First-principles data

Ba₂RuN₂ [I4/mmm] by SCAN (remark: doubtful: the gap is so narrow that the bands may be crossed or inverted) => calculated bandgap 0.1 eV
Ru₃Al [Fm3̄m], at the lattice parameters of Fe₃Al by HSE06 hybrid DFT => density of electronic states g(E) within roughly 0.2 eV on either side of the Fermi level 0.861 states/eV per atom, mean Fermi velocity ⟨vF⟩ 2.247 10⁵ m/s
cubic trihafnium tetranitride by MS-PBEl => E_f -1.5 eV per atom
ScHf4Ti [Amm2], +2.4% biaxial strain in the (100) plane by DFT (PBEsol) => density of electronic states g(E) within roughly 0.2 eV on either side of the Fermi level 0.740 states/eV per atom, energy relative to the unstrained structure 14.10 meV per atom, mean in-plane stress (negative in compression) 4.333 GPa
MoN [P63/mmc], +2.4% biaxial strain in the (10-10) plane by r2SCAN meta-GGA => min. optical phonon freq. at Γ (imag. as negative) 95.55 cm⁻¹
BC8 elemental silicon, pressurized to 6 GPa by modified Tersoff (force field) => min. optical phonon freq. at Γ (imag. as negative) -112.1 cm⁻¹
Cs₃Ga₃Sb₂AsH₃ [R3] by PET-MAD-S 1.6 (machine-learned potential) => polycrystalline shear wave velocity 1.886 km/s, Debye characteristic temperature from elastic data 208.4 K
AgZn2AlSe2S2 [Fmm2] by PET-MAD-S 1.6 (machine-learned potential) => E_f -0.9 eV per atom
IrNi [P4/mmm] by PET-OMAD-S (machine-learned potential) => C44 180.6 GPa, Poisson's ratio (Hill) 0.286, aggregate compressional wave velocity VP 5.263 km/s, polycrystalline shear wave velocity 2.881 km/s, Debye characteristic temperature from elastic data 414.6 K
HfTiMoNi [F4̄3m] by PET-OMat-S (machine-learned potential) (remark: without LO-TO splitting) => top zone-centre optical mode 226 cm⁻¹
scandium orthoarsenate (ScAsO₄) [P2₁/c] by r2SCAN meta-GGA => direction-averaged hole mass mh (harmonic mean) 2.068 m_0, shear modulus (VRH average) 120.8 GPa, E_VRH 303.5 GPa, Poisson's ratio (Hill) 0.256, aggregate compressional wave velocity VP 8.686 km/s
full-Heusler Co₂MnGa by r2SCAN meta-GGA (remark: without LO-TO splitting) => top zone-centre optical mode 276 cm⁻¹; vs lab value: Co2MnGa (Fm-3m): highest zone-centre phonon 260 cm⁻¹ (film, room-temperature infrared reflectance and transmittance)
Ga2PN [Cm] by r2SCAN meta-GGA => bulk modulus 119 GPa
ordered Al₀.₅In₀.₅Pt [Pmm2] by BLYP => density of electronic states g(E) within roughly 0.2 eV on either side of the Fermi level 0.357 states/eV per atom, mean Fermi velocity ⟨vF⟩ 7.693 10⁵ m/s
Ir2B3 [P63/mmc] by r2SCAN meta-GGA => E_f -0.1 eV per atom
Hf₄FeNi [P4/mmm] by r2SCAN meta-GGA => density of electronic states g(E) within roughly 0.2 eV on either side of the Fermi level 0.946 states/eV per atom
ordered Sn₀.₄Ge₀.₃Si₀.₃ [R3m] by DFT (PBEsol) => V/N 26 Å³ per atom
Sr₄Sb₂O [I4mm], +2.4% equibiaxial strain in (001) by DFT (PBEsol) (remark: without LO-TO splitting) => top zone-centre optical mode 260 cm⁻¹
VPd₂Pt [P4/mmm] by MS-B86bl => density of electronic states g(E) within roughly 0.2 eV on either side of the Fermi level 0.720 states/eV per atom, mean Fermi velocity ⟨vF⟩ 2.869 10⁵ m/s, spin polarization near the Fermi level 66.90 %, maximum local spin moment 1.376 μ_B
NaAlHfPbO₆ [R3] by DFT-LDA => E_f -2.6 eV per atom
KSrSb [F4̄3m] by DFT (PBEsol) => min. optical phonon freq. at Γ (imag. as negative) 105.4 cm⁻¹, direction-averaged lattice contribution to the thermal conductivity at 300 K 2.983 W/mK, average lattice thermal conductivity of the isotopically pure crystal at 300 K 2.997 W/mK
SrRu₂Ga₃ [P6/mmm], at the lattice parameters of CaRu₂Ga₃ by r2SCAN meta-GGA => average nearest-neighbour interatomic distance 2.650 angstrom, average distance from the Sr site to its 18 nearest neighbors 3.324 angstrom
ordered Al₀.₂Sc₀.₄Ga₀.₄N [R3̄m] by DFT (PBEsol) => conduction-band effective mass 0.43 m_0
ditungsten nitride (W₂N) [P6₃/mmc], +1.6% equibiaxial strain in (0001) by r2SCAN meta-GGA => unit-cell edge length a 2.898 angstrom, unit-cell edge length c 10.22 angstrom, mass density 17.05 g/cc, average nearest-neighbour interatomic distance 2.193 angstrom, minimum first-shell distance around N 2.193 angstrom, first-shell N bond distance (max.) 2.193 angstrom; vs lab value: unstrained W2N (cubic, Fm-3m): density 17.7 g/cm³
KMg₄Bi₃ [P4/mmm] by HSE06 hybrid DFT => calculated bandgap 0.8 eV
clausthalite (lead monoselenide) by DFT (PBEsol) => calculated direct gap Eg,dir 0.172 eV; vs lab value: smallest direct gap 0.29 eV (rocksalt, 300 K)
cubic double perovskite strontium aluminum tantalate, -2.4% uniaxial strain parallel to [001] by PET-OMat-S (machine-learned potential) => min. optical phonon freq. at Γ (imag. as negative) -49.36 cm⁻¹
ordered Hf₀.₅Zr₀.₅Si [Amm2] by r2SCAN meta-GGA => density of electronic states g(E) within roughly 0.2 eV on either side of the Fermi level 0.243 states/eV per atom, mean Fermi velocity ⟨vF⟩ 5.175 10⁵ m/s, unscreened plasma energy averaged over polarisation directions 3.683 eV, product of resistivity and electron mean free path, averaged over directions 23.95 10⁻¹⁶ Ω m²
LiHf2Ti [P4/mmm] by TASK => density of electronic states g(E) within roughly 0.2 eV on either side of the Fermi level 0.738 states/eV per atom, mean Fermi velocity ⟨vF⟩ 2.816 10⁵ m/s
TiTa₂ [I4/mmm] by r2SCAN meta-GGA => V/N 18 Å³ per atom
Ag₂ZnGeSe₂Te₂ [C2] by SevenNet-0 (machine-learned potential) => bulk modulus 42 GPa
antifluorite dicalcium stannide by SCAN => calculated direct gap Eg,dir 0.965 eV; vs lab value: Ca2Sn (Pnma): band gap 0.9 eV (298 K, from conductivity slope or optical absorption edge, not stated which)